## TaCrC (P3m1), (11-20)-plane biaxial strain: -0.75%
PBEsol+DMFT results
maximum PM-phase persistent d-shell moment: 0.196 Bohr magnetons
max. instantaneous d moment: 1.932 Bohr magnetons
ratio of the quasiparticle effective mass to the band mass: 1.227

## Mn2As (P4/nmm)
PET-OMat-S (machine-learned potential) results
remark: without LO-TO splitting
ω_max(Γ): 308 cm⁻¹

## Sr2CuO3 (Immm)
r²SCAN+rVV10 results
atomic volume: 14.3 Å³/atom
experiment: volume = 14.54 Å³/atom (diffraction)

## CsKNaAu3Bi2 (R3m)
PBEsol results
polycrystalline longitudinal sound velocity: 2.076 km/s
transverse elastic wave velocity in the polycrystal: 1.141 km/s
θD from elastic constants: 121.9 K

## AgInGa4TeS3Se4 (Cm)
SevenNet-0 (machine-learned potential) results
bulk modulus B: 31 GPa

## Nb2Fe (P-3m1)
PBEsol results
atomic volume: 14.9 Å³/atom

## wurtzite BeO, +1.8% shear deformation between [0001] and [1-100]
PBEsol results
lowest zone-center optical phonon frequency (negative if imaginary): 323.4 cm⁻¹
lattice thermal conductivity (κxx + κyy + κzz)/3 at room temperature: 360.9 W m-1 K-1
κL perpendicular to c at room temperature: 362.7 W m-1 K-1
lattice thermal conductivity in the c direction at room temperature: 357.1 W m-1 K-1
average lattice thermal conductivity of the isotopically pure crystal at room temperature: 368.5 W m-1 K-1
experiment: unstrained BeO (P63mc): thermal conductivity = 250 W/(m K) (substrate), thermal conductivity = 270 W/(m K) (ceramic, 298 to 573 K); unstrained BeO (bromellite, P63mc): thermal conductivity = 370 W/(m K) (in the basal plane)

## Fr2CsBiH2F4 (I4/mmm)
r²SCAN+D3(BJ) results
directionally averaged hole effective mass (harmonic mean): 0.662 mₑ

## VSn2Se4Te2 (C2/m), on the lattice of VPt2Se4Te2
LDA results
near-Fermi-level density of states (DOS, window half-width ≈ 0.2 eV): 0.657 states/eV per atom
spin polarisation of the electronic states near the Fermi level: 1.67 %
maximum site-projected spin moment: 0.609 Bohr magnetons

## HfRhPt (P63/mmc)
revTPSS results
atomic volume: 16.0 Å³/atom

## Mg3GaO (Pm-3m)
PBEsol results
Drude plasma energy ħω_p averaged over directions: 5.988 eV
bulk resistivity × MFP, directional mean: 12.12 10⁻¹⁶ Ω m²
VRH Poisson's ratio: 0.259
polycrystalline longitudinal sound velocity: 6.089 km/s
transverse elastic wave velocity in the polycrystal: 3.475 km/s
θD from elastic constants: 463.3 K

## ordered SnSSe0.5Te0.5 (P3m1)
rVV10 results
bulk modulus B: 32 GPa

## CdHg5Te6 (P3m1), +1.6% uniaxial strain along [0001]
r2SCAN results
unit-cell edge length a: 4.627 Å
lattice parameter c: 23.12 Å
ρ_calc: 7.286 g/cc
average nearest-neighbor distance: 2.851 Å
minimum first-shell distance around Te: 2.845 Å
distance from tellurium to the furthest atom in its first coordination sphere: 2.865 Å

## SrCuO2 (Cmcm)
r2SCAN results
atomic volume: 14.2 Å³/atom

## B4PAsSb2 (Pmm2), pressure: 4 GPa
LDA results
atomic volume: 14.3 Å³/atom

## BiAsO4 (Pbcn)
r2SCAN results
lowest zone-center optical phonon frequency (negative if imaginary): 15.52 cm⁻¹
one-third of the trace of the high-frequency dielectric tensor: 4.843
long-wavelength refractive index n∞ averaged over polarisation directions: 2.201
experiment: BiAsO4 (tetrarooseveltite, scheelite type, I41/a): refractive index = 2.2 (at 589 nm, mean index)

## NiGe2 (Pnnm)
LDA results
atomic volume: 14.9 Å³/atom

## VSi (Pnma)
r2SCAN results
remark: without LO-TO splitting
ω_max(Γ): 489 cm⁻¹

## RbSc2Cl7 (Cmmm)
LDA results
atomic volume: 24.5 Å³/atom

## MnFeB2 (Imm2)
HSE06 results
remark: doubtful: a missing or small moment may come from starting with too little spin, or none
near-Fermi-level density of states (DOS, window half-width ≈ 0.2 eV): 0.170 states/eV per atom
average Fermi velocity: 5.056 10⁵ m/s

## ordered Ba0.5Sr0.5Ag2 (Immm), at the lattice parameters of BaSrCu4
PBEsol results
near-Fermi-level density of states (DOS, window half-width ≈ 0.2 eV): 0.432 states/eV per atom

## ZnSiN2 (R3m)
TASK results
directionally averaged hole effective mass (harmonic mean): 0.764 mₑ

## TiMoSSe3 (P3m1), (0001)-plane biaxial strain: +1.6%
rVV10 results
lowest zone-center optical phonon frequency (negative if imaginary): 22.87 cm⁻¹

## spinel CdAl2O4 (Fd-3m), +4.5% shear strain between [110] and [001]
GW (G₀W₀@HSE06) results
calculated Eg (direct): 5.106 eV

## Li3LuSc2Te6 (P-31m)
LDA results
ΔE_mix vs. P-3m1 LiLuTe2 and P-3m1 LiScTe2: 2.648 meV atom⁻¹

## KAlSiO4 (I-4)
r²SCAN+D3(BJ)-ATM results
atomic volume: 15.2 Å³/atom
experiment: KAlSiO4 (P63): volume = 14.35 Å³/atom (diffraction)

## GaAs, [111] axis strained uniaxially by +1.2%
r2SCAN results
lowest zone-center optical phonon frequency (negative if imaginary): 261.2 cm⁻¹

## ordered Cu2CdSi0.5Ge0.5S4 (Pm)
SevenNet-l3i5 (machine-learned potential) results
atomic volume: 19.9 Å³/atom

## W2SiP (P4mm)
r²SCAN+rVV10 results
near-Fermi-level density of states (DOS, window half-width ≈ 0.2 eV): 0.264 states/eV per atom
average Fermi velocity: 6.449 10⁵ m/s

## C3Si7 (I-4m2)
HSE06 results
lowest zone-center optical phonon frequency (negative if imaginary): -615.9 cm⁻¹

## Ni5Au (P4/mmm)
EAM (force field) results
bulk modulus B: 151 GPa

## MgMoRuIr (F-43m)
r2SCAN results
ρ_calc: 11.67 g/cc
average nearest-neighbor distance: 2.673 Å
unit-cell edge length a: 6.174 Å
Mo-site bond length averaged over the 8 nearest neighbours: 2.673 Å